DFT results

[PET-MAD-S 1.6 (machine-learned potential)] ruthenium ditelluride (Pa-3, no. 205): mean atomic volume = 22.3 Å3/atom; vs experimental value: volume = 21.75 Å³/atom (diffraction)
[DFT (r2SCAN)] 2H-SSeW (P63mc, no. 186), 2D sheet, 1 layer (remark: doubtful): orientationally averaged effective hole mass (harmonic average) = 0.442 m0
[TPSS] Al5Co2 (P63/mmc, no. 194), Co_i^0 defect, 28-atom cell, Co-rich (remark: doubtful: it includes the strain energy of another functional's geometry): E_f = 0.73 eV
[DFT (PBEsol)] hexagonal Laves phase CaMg2, (10-10) face, 5.4 Å film: near-Fermi-level density of states (DOS, window half-width ≈ 0.2 eV) = 0.826 states/eV per atom
[DFT (r2SCAN)] As3Mg2Sn2 (R3m, no. 160), (11-20) face, 4.1 Å film: workfunction = 4.81 eV
[PET-OMat-S (machine-learned potential)] CoRh (P-6m2, no. 187), (11-20) face, 6.6 Å film: E_surf = 2.36 J/m²
[PBE+D3(BJ)] NbWS4 (Pm): average interlayer spacing = 5.884 Å
[DFT (PBE)] ZrSnHf2Si4O16 (Immm), neutral Si vacancy (site 2 of 2), 24-atom cell: average displacement of first-nearest-neighbor atoms away from the defect site = 0.303 Å, displacement d_max of the most displaced host atom = 0.633 Å
[DFT (PBEsol)] HgSO4 (Pmn21), (100) surface, 16.4 Å film: conduction band minimum below the vacuum level = 6.10 eV
[DFT (PBEsol)] CoF6K2Na (F-43m, no. 216) (remark: doubtful: the cell and its end members may not have kept one structure): energy relative to the composition-weighted average of K3CoF6 and Na3CoF6 in their Fm-3m forms = 56.34 meV atom⁻¹
[rVV10] Cl6GaTi (R3, no. 146), 2D sheet, 1 layer: maximum atom-resolved spin moment = 0.635 μ_B
[PBE+D3(BJ)] Hf2S8SnTi (Cm, no. 8), 2D sheet, 1 layer: IP = 6.31 eV
[DFT (PBEsol)] Mg2O3Zn, thin film exposing the (10-10) face, about 10 Å thick ({211} on the underlying cubic axes), with Cd for the outermost Mg: average nearest-neighbor distance = 2.062 Å, vertical height h between the lowest and highest atoms = 9.866 Å, substituent–host nearest-neighbor distance in the film = 2.182 Å
[hybrid DFT (HSE06)] boron monophosphide (P63/mmc, no. 194), 2D sheet, 3 layers: calculated smallest valence-to-conduction band gap at the same k-point = 0.529 eV; vs experimental value: BP (F-43m): smallest direct gap = 4.25 eV (film, photo- and electroreflectance)
[DFT (r2SCAN)] Hf3Mo2N6Zr (R3, no. 146): mean atomic volume = 11.4 Å3/atom
[RPBE] SnSi2Ge3 (I-4m2), under +1% of biaxial strain in the (001) plane: calculated width of the largest electronic gap close to E_F = 0.227 eV, calculated E_LUMO − E_HOMO = 0.227 eV
[DFT (PBEsol)] NaSbSeTe (R3m, no. 160), Se_Na^0 defect, 28-atom cell, from the pure elements: E_f = 2.46 eV
[DFT (LDA)] V4ON3 (Pm-3m): mean atomic volume = 8.4 Å3/atom
[DFT (r2SCAN)] RuS2 (Pnnm), (001) surface, 3.6 Å film: workfunction = 5.48 eV
[DFT (r2SCAN)] HfSi2Ti (P21/m, no. 11) (remark: doubtful: the average over energy may be far from the value at the Fermi level itself, and can even change the other way): near-Fermi-level density of states (DOS, window half-width ≈ 0.4 eV) = 0.334 states/eV per atom
[DFT (PBE)] cubic perovskite KNiF3 (Pm-3m), Fe substituting for Ni, 1 in 6 (remark: doubtful: the moment doesn't fit the electron count, so bands are partly filled on this k-mesh): total spin magnetic moment of the cell = 2.305 μ_B, maximum atom-resolved spin moment = 3.654 μ_B
[SevenNet-0 (machine-learned potential)] Al4Li5 (P-3m1, no. 164) (remark: without LO-TO splitting): highest phonon wavenumber at q = 0 (without LO–TO splitting) = 321 cm-1
[DFT (PBEsol)] CoAuAgGa (P4mm): ⟨v_F⟩ = 4.778 10⁵ m/s, VRH shear modulus G = 41.70 GPa, Young's modulus E in the Hill approximation = 114.3 GPa, elastic stiffness constant C11 = 193.6 GPa, elastic stiffness constant C12 = 115.3 GPa, elastic stiffness constant C13 = 135.1 GPa
[DFT (r2SCAN)] tetragonal scheelite bismuth orthovanadate (I41/a, no. 88), (0 0 1) face, 11.6 Å film: calculated smallest valence-to-conduction band gap at the same k-point = 2.349 eV